Relaxed structures from a DFT study of interstitial Ni in Si2CN4 (Aea2)

They can include metastable forms and reference structures, such as a clean host or a free molecule. Learned potentials proposed many of the starting structures, and made any amorphous part.

A periodic cell (C12N48NiSi24, charge -3, atomic moments summing to 0.7 μB), relaxed in r2SCAN with forces of up to 0.24 eV/Å left:
85
Lattice="10.9346 0 0 5.4673 -6.963 -7.2743 5.4673 6.963 -7.2743" pbc="T T T"
C 11.529 0.012 -14.319
C 15.728 0.049 -14.34
C 13.688 -0.099 -12.495
N 13.562 1.165 -12.231
N 13.801 -1.152 -11.774
N 19.24 -1.224 -11.766
C 19.072 -0.03 -11.846
N 18.896 1.164 -11.83
Si 13.109 -4.13 -9.693
Si 10.384 -2.831 -9.691
Si 15.843 -2.796 -9.687
Si 11.448 2.826 -9.686
Si 16.905 2.869 -9.677
Si 14.175 4.146 -9.7
Si 8.714 4.24 -9.691
Si 7.657 -4.233 -9.624
N 10.775 -1.197 -9.476
C 10.948 -0.006 -9.466
N 16.205 -1.16 -9.392
C 16.358 0.036 -9.445
N 11.114 1.187 -9.387
N 16.52 1.232 -9.425
N 8.862 -3.145 -8.954
N 11.6 -3.782 -8.937
N 17.057 -3.754 -8.949
N 14.32 -3.159 -8.934
N 7.488 3.227 -8.947
N 12.967 3.184 -8.931
N 10.229 3.783 -8.947
N 15.685 3.829 -8.934
Si 5.966 -4.165 -7.268
Si 11.362 -4.234 -7.264
Si 8.724 -2.764 -7.281
Si 14.142 -2.833 -7.251
Si 7.639 2.883 -7.269
Si 10.388 4.252 -7.268
Si 15.912 4.291 -7.257
Si 13.13 2.869 -7.246
Ni 8.189 -6.539 -7.05
N 10.835 -5.759 -7.069
N 8.472 -1.105 -7.089
C 8.215 0.068 -7.082
N 5.468 5.836 -7.077
N 5.562 -5.751 -6.981
N 13.751 -1.187 -6.993
C 13.63 0.016 -7.019
N 7.968 1.243 -7.022
N 13.506 1.219 -6.989
N 10.81 5.835 -7.046
N 12.918 -3.816 -6.522
N 7.446 -3.602 -6.523
N 15.665 -3.169 -6.525
N 10.237 -3.106 -6.519
N 6.116 3.173 -6.515
N 11.608 3.22 -6.508
N 8.875 3.789 -6.517
N 14.361 3.837 -6.511
Si 7.664 -4.204 -4.912
Si 8.702 4.222 -4.851
Si 13.106 -4.158 -4.845
Si 4.92 -2.855 -4.847
Si 10.362 -2.817 -4.839
Si 5.993 2.813 -4.848
Si 11.443 2.838 -4.838
Si 14.172 4.121 -4.822
N 5.343 -1.223 -4.616
C 5.481 -0.026 -4.614
C 10.857 0.012 -4.597
N 5.637 1.172 -4.571
N 11.012 1.207 -4.631
N 10.679 -1.179 -4.519
N 6.147 -3.828 -4.1
N 11.6 -3.761 -4.087
N 3.406 -3.207 -4.092
N 8.859 -3.223 -4.089
N 12.979 3.101 -4.069
N 7.504 3.181 -4.097
N 4.759 3.759 -4.089
N 10.228 3.806 -4.086
N 2.903 -1.103 -2.345
N 8.287 -1.191 -2.229
C 8.163 0.008 -2.209
N 8.036 1.206 -2.168
N 2.553 1.196 -1.812
C 2.74 -0.075 -1.603

A periodic cell (C12N48NiSi24, charge -1, atomic moments summing to 0.6 μB), relaxed in r2SCAN with forces of up to 0.15 eV/Å left:
85
Lattice="10.9346 0 0 5.4673 -6.963 -7.2743 5.4673 6.963 -7.2743" pbc="T T T"
C 16.448 -0.081 -14.295
C 11.28 0.021 -14.331
N 13.671 -1.207 -12.49
C 13.491 0.054 -12.518
N 13.488 1.126 -11.852
N 19.262 -1.154 -11.828
C 19.177 0.052 -11.843
N 19.083 1.256 -11.782
Si 7.666 -4.206 -9.69
Si 13.163 -4.132 -9.71
Si 10.413 -2.844 -9.681
Si 15.869 -2.805 -9.709
Si 11.481 2.802 -9.693
Si 16.924 2.83 -9.694
Si 14.203 4.137 -9.708
Si 8.713 4.21 -9.612
C 16.343 0.026 -9.478
N 10.798 -1.218 -9.398
N 16.192 -1.169 -9.446
C 10.957 -0.022 -9.431
N 11.11 1.175 -9.394
N 16.485 1.221 -9.448
N 17.087 -3.76 -8.952
N 7.523 3.113 -8.959
N 10.266 3.782 -8.956
N 11.644 -3.821 -8.942
N 8.905 -3.233 -8.947
N 14.362 -3.165 -8.939
N 12.998 3.168 -8.939
N 15.725 3.824 -8.948
Si 11.506 -4.206 -7.263
Si 5.981 -4.143 -7.264
Si 8.756 -2.884 -7.276
Si 14.205 -2.808 -7.259
Si 7.641 2.726 -7.288
Si 13.192 2.829 -7.26
Si 10.423 4.059 -7.273
Si 15.898 4.235 -7.268
C 8.151 -0.084 -7.058
Ni 7.691 6.484 -7.086
N 11.226 -5.862 -7.028
N 5.483 -5.719 -7.014
N 8.52 -1.23 -7.018
N 13.762 -1.192 -7.017
C 13.702 0.013 -7.039
N 7.77 1.059 -7.045
N 13.637 1.217 -7.003
N 10.748 5.698 -6.955
N 16.204 5.843 -7.032
N 7.509 -3.78 -6.523
N 13.006 -3.796 -6.503
N 10.26 -3.274 -6.518
N 15.725 -3.109 -6.505
N 11.666 3.138 -6.52
N 6.165 3.208 -6.527
N 8.95 3.551 -6.537
N 14.373 3.838 -6.513
Si 7.665 -4.206 -4.856
Si 10.406 -2.849 -4.857
Si 5.994 2.869 -4.854
Si 8.711 4.157 -4.94
Si 13.179 -4.093 -4.809
Si 4.959 -2.773 -4.819
Si 11.455 2.822 -4.841
Si 14.189 4.178 -4.832
N 10.742 -1.198 -4.646
C 5.521 0.039 -4.583
C 10.892 0.001 -4.631
N 5.655 1.237 -4.563
N 11.028 1.201 -4.571
N 5.403 -1.162 -4.543
N 6.149 -3.8 -4.091
N 11.643 -3.774 -4.089
N 8.896 -3.22 -4.103
N 3.414 -3.045 -4.055
N 12.972 3.184 -4.092
N 7.504 3.251 -4.093
N 4.777 3.82 -4.091
N 10.229 3.845 -4.126
C 8.219 0.004 -2.254
N 2.539 1.112 -2.295
N 8.323 -1.198 -2.224
N 8.103 1.204 -2.247
N 2.821 -1.224 -1.69
C 2.576 0.036 -1.645

A periodic cell (C12N48NiSi24, charge -1, atomic moments summing to 0.7 μB), relaxed in r2SCAN with forces of up to 0.19 eV/Å left:
85
Lattice="10.9346 0 0 5.4673 -6.963 -7.2743 5.4673 6.963 -7.2743" pbc="T T T"
C 16.57 -0.071 -14.393
C 10.934 0.009 -14.354
N 19.267 -1.139 -11.861
C 13.606 -0.053 -11.89
C 19.169 0.063 -11.923
N 13.419 1.138 -11.877
N 19.083 1.265 -11.911
N 13.759 -1.248 -11.822
Si 14.249 4.206 -9.771
Si 13.157 -4.177 -9.697
Si 7.679 -4.119 -9.724
Si 10.421 -2.775 -9.695
Si 15.869 -2.826 -9.724
Si 16.95 2.817 -9.731
Si 11.472 2.9 -9.7
Si 8.723 4.176 -9.704
N 16.3 -1.211 -9.483
C 16.446 -0.015 -9.525
N 16.6 1.179 -9.508
N 10.768 -1.131 -9.424
C 10.946 0.064 -9.445
N 11.122 1.259 -9.405
N 11.622 -3.782 -8.968
N 17.088 -3.798 -8.973
N 8.885 -3.137 -8.976
N 14.349 -3.124 -8.97
N 7.529 3.16 -8.965
N 12.983 3.31 -8.974
N 15.727 3.753 -8.966
N 10.246 3.869 -8.959
Si 11.482 -4.178 -7.278
Si 5.988 -4.143 -7.294
Si 8.731 -2.844 -7.286
Si 14.212 -2.746 -7.299
Si 7.66 2.791 -7.285
Si 13.14 2.923 -7.307
Si 15.891 4.149 -7.306
Si 10.363 4.238 -7.263
N 13.929 -1.092 -7.057
C 13.714 0.094 -7.099
N 7.956 1.146 -7.054
N 13.508 1.283 -7.089
N 5.383 5.77 -7.081
N 5.558 -5.753 -7.013
N 8.321 -1.234 -6.973
C 8.146 -0.043 -7.042
N 10.399 5.872 -6.867
N 11.151 -5.764 -6.806
N 7.516 -3.835 -6.551
N 10.249 -3.179 -6.571
N 12.987 -3.679 -6.533
N 15.73 -3.134 -6.548
N 6.146 3.168 -6.535
N 11.631 3.273 -6.548
N 8.878 3.72 -6.523
N 14.371 3.858 -6.539
Si 7.68 -4.18 -4.869
Si 13.172 -4.079 -4.877
Si 4.964 -2.786 -4.868
Si 10.428 -2.829 -4.904
Si 11.474 2.84 -4.89
Si 8.712 4.105 -4.858
Si 14.201 4.203 -4.861
Si 5.978 2.843 -4.849
N 10.845 -1.197 -4.746
C 10.989 -0.002 -4.726
N 11.156 1.195 -4.675
N 5.36 -1.164 -4.613
C 5.441 0.038 -4.616
N 5.505 1.242 -4.566
N 6.169 -3.766 -4.117
N 11.659 -3.76 -4.119
N 8.935 -3.251 -4.148
N 3.447 -3.115 -4.109
N 7.501 3.133 -4.107
N 12.986 3.211 -4.124
N 10.237 3.764 -4.117
N 4.79 3.867 -4.112
N 8.713 -1.095 -2.583
N 2.784 -1.183 -2.178
C 2.705 0.02 -2.211
N 2.613 1.222 -2.195
N 8.183 1.212 -2.129
C 8.191 -0.089 -2.037
Ni 7.175 0.455 -0.65

A periodic cell (C12N48NiSi24, charge -1, atomic moments summing to 0.6 μB), relaxed in r2SCAN with forces of up to 0.24 eV/Å left:
85
Lattice="10.9346 0 0 5.4673 -6.963 -7.2743 5.4673 6.963 -7.2743" pbc="T T T"
C 16.364 0.019 -14.33
C 10.988 0.056 -14.257
N 18.941 1.122 -11.969
N 13.821 -1.173 -11.909
C 13.702 0.027 -11.936
N 13.574 1.226 -11.925
N 19.233 -1.213 -11.39
C 18.971 0.042 -11.323
Si 7.65 -4.222 -9.701
Si 13.203 -4.095 -9.675
Si 10.431 -2.88 -9.69
Si 15.92 -2.712 -9.687
Si 11.512 2.779 -9.678
Si 16.897 2.829 -9.684
Si 8.746 4.079 -9.687
Si 14.211 4.191 -9.674
Ni 7.655 -0.481 -9.495
C 16.742 0.076 -9.477
N 10.753 -1.24 -9.377
N 16.354 -1.129 -9.448
C 10.992 -0.058 -9.437
N 11.242 1.124 -9.439
N 16.322 1.269 -9.443
N 8.959 -3.394 -8.954
N 11.674 -3.797 -8.936
N 17.098 -3.756 -8.939
N 14.384 -3.073 -8.933
N 7.502 3.16 -8.944
N 13.006 3.208 -8.918
N 10.257 3.702 -8.935
N 15.733 3.887 -8.92
N 8.232 -1.197 -7.591
C 8.021 0.057 -7.644
Si 8.721 -2.794 -7.353
Si 6.002 -4.081 -7.26
Si 11.473 -4.122 -7.258
Si 7.663 2.76 -7.271
Si 10.398 4.134 -7.276
Si 14.2 -2.755 -7.245
Si 13.18 2.898 -7.227
Si 15.892 4.211 -7.23
N 10.723 5.787 -7.069
N 5.646 -5.709 -6.962
N 11.055 -5.747 -6.998
N 13.807 -1.126 -6.959
C 13.711 0.078 -6.982
N 8.013 1.131 -6.981
N 13.607 1.282 -6.93
N 5.412 5.817 -6.942
N 12.987 -3.758 -6.509
N 7.515 -3.701 -6.506
N 10.238 -3.113 -6.544
N 15.72 -3.121 -6.501
N 6.152 3.181 -6.512
N 11.643 3.22 -6.506
N 8.892 3.753 -6.522
N 14.347 3.941 -6.469
Si 10.409 -2.785 -4.855
Si 8.744 4.158 -4.854
Si 13.13 -4.201 -4.833
Si 7.701 -4.11 -4.846
Si 4.944 -2.823 -4.813
Si 6.022 2.819 -4.838
Si 11.463 2.848 -4.837
Si 14.189 4.225 -4.75
N 10.753 -1.154 -4.59
C 5.493 -0.003 -4.56
C 10.886 0.043 -4.631
N 11.01 1.241 -4.611
N 5.313 -1.196 -4.522
N 5.666 1.192 -4.526
N 6.18 -3.797 -4.081
N 11.62 -3.745 -4.095
N 3.436 -3.23 -4.085
N 8.9 -3.135 -4.08
N 12.997 3.122 -4.1
N 7.535 3.2 -4.08
N 4.809 3.791 -4.096
N 10.264 3.843 -4.091
N 8.305 -1.151 -2.169
C 2.677 -0.081 -2.194
C 8.247 0.054 -2.179
N 2.336 1.075 -2.188
N 3.003 -1.239 -2.145
N 8.188 1.258 -2.13

A periodic cell (C12N48NiSi24, charge +1, atomic moments summing to 1 μB), relaxed in r2SCAN with forces of up to 0.21 eV/Å left:
85
Lattice="10.9346 0 0 5.4673 -6.963 -7.2743 5.4673 6.963 -7.2743" pbc="T T T"
C 11.045 -0.014 -14.343
C 16.397 0.018 -14.313
N 13.662 -1.189 -12.275
C 13.597 0.004 -11.982
C 19.171 0.075 -11.879
N 19.056 1.275 -11.876
N 19.294 -1.126 -11.824
N 13.504 1.172 -11.728
Si 7.656 -4.167 -9.747
Si 13.148 -4.12 -9.69
Si 10.39 -2.818 -9.689
Si 15.89 -2.819 -9.702
Si 11.475 2.811 -9.683
Si 16.921 2.795 -9.722
Si 8.709 4.127 -9.666
Si 14.218 4.174 -9.702
C 16.395 -0.012 -9.493
N 16.457 1.191 -9.492
N 10.679 -1.182 -9.382
N 16.324 -1.214 -9.439
C 10.902 0.004 -9.407
N 11.121 1.19 -9.369
N 17.087 -3.833 -8.952
N 14.364 -3.129 -8.958
N 7.528 3.062 -8.972
N 12.992 3.215 -8.953
N 10.25 3.801 -8.962
N 15.737 3.797 -8.957
N 11.631 -3.762 -8.948
N 8.889 -3.279 -8.947
Si 5.958 -4.158 -7.264
Si 11.492 -4.121 -7.272
Si 8.709 -2.9 -7.277
Si 14.214 -2.746 -7.281
Si 7.654 2.7 -7.288
Si 13.176 2.887 -7.274
Si 15.929 4.137 -7.285
Si 10.414 4.154 -7.293
N 8.245 -1.291 -7.053
Ni 7.747 5.631 -7.072
N 5.689 5.719 -7.053
N 5.464 -5.78 -7.023
N 11.185 -5.769 -7.012
N 13.885 -1.108 -7.041
C 8.16 -0.092 -7.027
C 13.741 0.089 -7.024
N 10.646 5.804 -7.005
N 8.07 1.111 -6.938
N 13.606 1.287 -6.948
N 8.874 3.741 -6.573
N 7.508 -3.905 -6.525
N 12.987 -3.696 -6.522
N 10.231 -3.204 -6.526
N 15.719 -3.14 -6.512
N 6.142 3.086 -6.524
N 11.645 3.228 -6.536
N 14.383 3.911 -6.545
Si 13.146 -4.076 -4.852
Si 10.39 -2.794 -4.861
Si 11.467 2.856 -4.868
Si 8.718 4.126 -4.881
Si 14.212 4.222 -4.851
Si 7.656 -4.156 -4.823
Si 4.948 -2.785 -4.829
Si 5.987 2.817 -4.828
C 10.909 0.04 -4.655
N 5.399 -1.185 -4.551
N 10.74 -1.154 -4.64
N 11.073 1.236 -4.613
C 5.498 0.017 -4.548
N 5.6 1.216 -4.471
N 6.134 -3.81 -4.092
N 11.621 -3.75 -4.108
N 8.877 -3.17 -4.107
N 3.402 -3.069 -4.086
N 7.514 3.202 -4.095
N 12.983 3.227 -4.128
N 4.789 3.834 -4.106
N 10.233 3.835 -4.121
N 2.519 1.113 -2.35
C 8.246 0.034 -2.186
N 8.085 1.229 -2.162
N 8.416 -1.159 -2.145
C 2.641 -0.054 -2.12
N 2.736 -1.256 -1.826

A periodic cell (C24N96NiSi48, charge +1, atomic moments summing to 1 μB), relaxed in r2SCAN:
169
Lattice="0 -13.9259 0 0 0 -14.5487 10.9346 -6.963 -7.2743" pbc="T T T"
N 10.254 -17.126 -21.077
Si 7.653 -18.025 -19.411
Si 10.407 -16.764 -19.397
Si 8.767 -9.727 -19.404
C 8.229 -6.912 -19.171
N 8.014 -5.727 -19.164
N 10.822 -15.151 -19.145
N 8.455 -8.096 -19.122
N 8.884 -17.081 -18.65
N 7.532 -10.684 -18.665
N 10.269 -10.138 -18.658
Si 8.725 -16.722 -16.973
Si 7.693 -11.079 -16.996
Si 4.925 -9.797 -16.965
Si 10.426 -9.772 -16.978
Si 6.002 -4.156 -16.988
C 8.209 -13.904 -16.76
N 8.08 -12.705 -16.767
N 8.332 -15.103 -16.694
N 10.832 -8.152 -16.733
C 5.423 -6.975 -16.72
N 5.641 -5.788 -16.739
N 5.193 -8.158 -16.638
N 7.509 -17.706 -16.23
N 10.244 -17.08 -16.229
N 6.177 -10.736 -16.234
N 3.428 -10.267 -16.221
N 8.905 -10.116 -16.232
N 4.771 -3.195 -16.234
Si 7.675 -18.06 -14.553
Si 4.933 -16.778 -14.565
Si 10.398 -16.718 -14.553
Si 0.502 -11.168 -14.551
Si 6.035 -11.125 -14.563
Si 8.745 -9.763 -14.554
Si 2.192 -4.308 -14.562
Si 3.251 -9.914 -14.548
Ni 2.3 -15.289 -14.357
N 5.106 -15.115 -14.274
N 10.758 -15.095 -14.283
C 0.152 -13.995 -14.346
C 5.434 -13.948 -14.336
N 0.029 -12.798 -14.31
N 5.716 -12.78 -14.342
N 2.799 -8.307 -14.281
N 8.366 -8.141 -14.287
C 2.708 -7.108 -14.303
C 8.199 -6.948 -14.307
N 2.616 -5.904 -14.257
N 8.027 -5.755 -14.265
N 0.251 -1.3 -14.321
N 6.16 -17.688 -13.796
N 8.886 -17.089 -13.801
N 2.041 -10.905 -13.798
N 7.531 -10.738 -13.8
N 4.777 -10.215 -13.805
N 10.258 -10.118 -13.804
N 0.683 -3.932 -13.797
N 3.401 -3.273 -13.839
N 2.716 -15.152 -12.298
Si 3.243 -2.871 -12.154
Si 8.735 -16.726 -12.124
Si 2.196 -11.148 -12.097
Si 7.687 -11.079 -12.117
Si 4.933 -9.783 -12.144
Si 10.422 -9.773 -12.127
Si 0.527 -4.195 -12.097
Si 5.991 -4.123 -12.119
C 2.651 -13.96 -12.003
N 5.253 -8.132 -11.951
N 8.384 -15.094 -11.854
C 8.22 -13.899 -11.877
C 5.425 -6.938 -11.926
N 5.583 -5.742 -11.853
N 8.053 -12.705 -11.84
N 10.844 -8.163 -11.84
C 0.026 -6.994 -11.837
N 2.558 -12.793 -11.746
N 0.174 -5.8 -11.735
N 7.501 -17.68 -11.375
N 10.246 -17.117 -11.378
N 0.678 -10.789 -11.372
N 6.171 -10.703 -11.374
N 3.422 -10.17 -11.386
N 8.904 -10.101 -11.372
N 2.047 -3.793 -11.362
N 4.76 -3.126 -11.394
Si 7.654 -18.038 -9.697
Si 10.42 -16.788 -9.7
Si 4.922 -16.691 -9.707
Si 0.525 -11.102 -9.681
Si 6.02 -11.053 -9.696
Si 3.268 -9.771 -9.712
Si 8.772 -9.743 -9.693
Si 2.216 -4.139 -9.678
N 5.239 -15.051 -9.492
C 5.463 -13.866 -9.477
N 2.88 -8.145 -9.492
C 2.751 -6.947 -9.474
N 10.879 -15.19 -9.403
C 0.018 -13.916 -9.444
N 0.149 -12.719 -9.374
N 5.673 -12.681 -9.414
N 8.499 -8.104 -9.382
C 8.237 -6.926 -9.446
N 2.626 -5.75 -9.401
N 7.984 -5.748 -9.445
N 6.147 -17.639 -8.95
N 8.896 -17.095 -8.953
N 2.05 -10.73 -8.955
N 10.284 -10.167 -8.955
N 4.786 -10.099 -8.956
N 3.414 -3.131 -8.952
N 7.532 -10.682 -8.948
N 0.695 -3.787 -8.946
Si 8.746 -16.7 -7.282
Si 2.215 -11.07 -7.276
Si 7.701 -11.042 -7.275
Si 10.475 -9.839 -7.282
Si 4.945 -9.722 -7.282
Si 0.542 -4.129 -7.268
Si 5.986 -4.075 -7.271
Si 3.259 -2.772 -7.272
N 2.864 -15.082 -7.01
N 8.431 -15.055 -7.043
C 2.729 -13.885 -7.032
C 8.262 -13.859 -7.047
N 2.593 -12.688 -6.992
N 8.104 -12.663 -6.994
N 5.3 -8.091 -7.029
C 0.002 -6.941 -7.025
C 5.459 -6.896 -7.047
N 0.182 -5.75 -6.979
N 5.619 -5.701 -7.007
N 7.504 -17.634 -6.53
N 0.692 -10.717 -6.538
N 6.181 -10.678 -6.535
N 3.433 -10.097 -6.529
N 8.932 -10.05 -6.543
N 2.056 -3.757 -6.524
N 4.771 -3.107 -6.508
Si 0.531 -11.102 -4.874
Si 6.019 -11.053 -4.864
Si 2.213 -4.127 -4.854
Si 4.921 -16.684 -4.827
Si 3.267 -9.755 -4.85
C 0.033 -13.928 -4.628
C 5.473 -13.873 -4.601
N 0.17 -12.731 -4.622
N 5.66 -12.684 -4.615
N 2.865 -8.138 -4.57
C 2.758 -6.937 -4.607
N 2.657 -5.734 -4.58
N 5.279 -15.063 -4.519
N 6.14 -17.674 -4.103
N 2.05 -10.751 -4.116
N 4.785 -10.109 -4.102
N 0.686 -3.813 -4.112
N 3.387 -3.105 -4.084
Si 2.195 -11.166 -2.461
Si 0.52 -4.214 -2.451
Si 3.231 -2.88 -2.392
N 2.538 -12.848 -2.31
C 0.007 -7.024 -2.199
N 0.072 -5.82 -2.205
C 2.644 -14.02 -2.104
N 2.727 -15.226 -1.824
N 0.686 -10.84 -1.684
N 2.054 -3.937 -1.692

A periodic cell (C24N96NiSi48, charge +1, atomic moments summing to 1 μB), relaxed in r2SCAN:
169
Lattice="0 -13.9259 0 0 0 -14.5487 10.9346 -6.963 -7.2743" pbc="T T T"
N 10.234 -17.137 -21.09
Si 7.636 -18.017 -19.396
Si 10.388 -16.734 -19.417
Si 8.741 -9.73 -19.407
N 10.769 -15.105 -19.203
C 10.907 -13.909 -19.173
N 8.407 -8.094 -19.186
C 8.19 -6.907 -19.181
N 7.985 -5.722 -19.127
N 8.871 -17.063 -18.659
N 7.513 -10.681 -18.654
N 10.249 -10.091 -18.652
Si 8.709 -16.687 -16.985
Si 7.673 -11.039 -16.974
Si 4.912 -9.735 -16.981
Si 10.402 -9.733 -16.972
Si 5.953 -4.075 -16.976
C 8.191 -13.861 -16.75
C 10.927 -20.843 -16.731
N 8.348 -15.057 -16.733
N 8.033 -12.667 -16.709
N 5.216 -8.088 -16.733
N 10.787 -8.114 -16.708
C 5.387 -6.892 -16.744
N 5.546 -5.695 -16.696
N 7.474 -17.642 -16.234
N 10.222 -17.057 -16.233
N 6.156 -10.669 -16.232
N 3.405 -10.169 -16.231
N 8.888 -10.074 -16.213
N 4.723 -3.077 -16.246
Si 7.638 -18.017 -14.563
Si 4.89 -16.686 -14.557
Si 10.387 -16.711 -14.555
Si 6.006 -11.059 -14.563
Si 3.249 -9.806 -14.552
Si 0.527 -11.157 -14.523
Si 8.739 -9.722 -14.532
Si 2.205 -4.199 -14.523
C 0.077 -13.971 -14.43
N 5.204 -15.056 -14.272
N 10.774 -15.091 -14.275
C 5.428 -13.871 -14.323
C 10.897 -13.892 -14.311
N 5.642 -12.687 -14.316
N 2.83 -8.194 -14.298
C 2.703 -6.998 -14.266
C 8.18 -6.912 -14.305
N 7.993 -5.723 -14.314
N 0.166 -12.802 -14.171
N 8.371 -8.102 -14.229
N 2.569 -5.802 -14.167
N 6.124 -17.645 -13.819
N 8.872 -17.074 -13.802
N 2.046 -10.793 -13.799
N 7.521 -10.712 -13.804
N 4.774 -10.115 -13.805
N 10.271 -10.065 -13.787
N 0.684 -3.808 -13.786
N 3.389 -3.171 -13.808
Si 8.729 -16.759 -12.117
Si 2.198 -11.099 -12.106
Si 7.661 -11.115 -12.139
Si 4.934 -9.755 -12.129
Si 10.433 -9.836 -12.096
Si 0.513 -4.141 -12.1
Si 5.963 -4.111 -12.149
Si 3.233 -2.803 -12.129
N 2.822 -15.111 -11.886
C 2.705 -13.911 -11.869
C 8.232 -13.935 -11.869
N 8.023 -12.746 -11.883
N 5.328 -8.135 -11.852
C 5.445 -6.935 -11.914
N 5.569 -5.736 -11.916
N 8.452 -15.121 -11.792
N 2.579 -12.714 -11.794
N 0.105 -5.75 -11.813
N 7.481 -17.705 -11.386
N 10.229 -17.226 -11.376
N 0.672 -10.726 -11.383
N 6.151 -10.736 -11.384
N 8.893 -10.151 -11.387
N 3.415 -10.11 -11.385
N 2.034 -3.784 -11.372
N 4.757 -3.141 -11.386
Si 7.617 -18.093 -9.715
Si 10.406 -16.888 -9.701
Si 4.915 -16.71 -9.709
Si 0.508 -11.065 -9.703
Si 5.988 -11.078 -9.706
Si 8.754 -9.804 -9.718
Si 3.257 -9.747 -9.71
Si 2.19 -4.12 -9.692
C 5.478 -13.896 -9.457
C 8.281 -6.976 -9.495
C 2.729 -6.93 -9.452
N 7.909 -5.835 -9.492
N 10.843 -15.283 -9.414
N 5.291 -15.086 -9.444
N 0.134 -12.685 -9.418
N 5.673 -12.706 -9.407
N 2.896 -8.123 -9.444
N 8.715 -8.115 -9.449
N 2.563 -5.737 -9.395
N 6.125 -17.69 -8.954
N 8.883 -17.197 -8.956
N 2.03 -10.706 -8.966
N 7.494 -10.666 -8.95
N 10.26 -10.274 -8.979
N 4.768 -10.117 -8.955
N 0.673 -3.753 -8.953
N 3.402 -3.138 -8.956
Si 8.725 -16.745 -7.299
Si 2.192 -11.089 -7.301
Si 7.669 -11.071 -7.281
Si 4.926 -9.753 -7.277
Si 10.424 -9.848 -7.305
Si 0.514 -4.12 -7.283
Si 5.97 -4.105 -7.27
Si 3.237 -2.795 -7.278
N 8.409 -15.089 -7.117
C 2.694 -13.913 -7.052
C 8.235 -13.895 -7.108
N 2.559 -12.716 -7.051
N 8.074 -12.698 -7.055
N 2.818 -15.111 -6.986
N 5.285 -8.123 -7.015
C 5.441 -6.926 -7.034
N 0.08 -5.728 -7.009
N 5.602 -5.731 -6.994
N 7.485 -17.66 -6.525
N 0.673 -10.735 -6.544
N 6.161 -10.709 -6.529
N 3.414 -10.141 -6.532
N 8.904 -10.092 -6.543
N 2.038 -3.8 -6.54
N 4.756 -3.127 -6.525
Si 0.532 -11.158 -4.891
Si 6.004 -11.07 -4.852
Si 3.24 -9.816 -4.853
Si 2.208 -4.206 -4.881
Si 4.885 -16.7 -4.845
N 0.185 -12.837 -4.752
C 5.421 -13.884 -4.598
N 5.666 -12.705 -4.602
N 2.786 -8.219 -4.551
C 2.72 -7.017 -4.627
N 2.652 -5.813 -4.639
N 5.166 -15.063 -4.53
C 0.085 -0.084 -4.543
N 0.005 -1.291 -4.275
N 6.123 -17.644 -4.102
N 2.041 -10.834 -4.112
N 4.764 -10.125 -4.104
N 0.676 -3.929 -4.118
N 3.376 -3.198 -4.104
Si 2.22 -11.172 -2.432
Si 0.541 -4.316 -2.443
Si 3.175 -2.869 -2.432
N 2.429 -15.229 -2.211
C 2.553 -14 -2.233
N 2.692 -12.805 -2.195
C 0.028 -7.124 -2.184
N 0.149 -5.923 -2.164
Ni 0.349 -1.305 -2.248
N 0.68 -10.918 -1.677
N 2.044 -3.934 -1.673
N 0.014 -1.238 -0.168
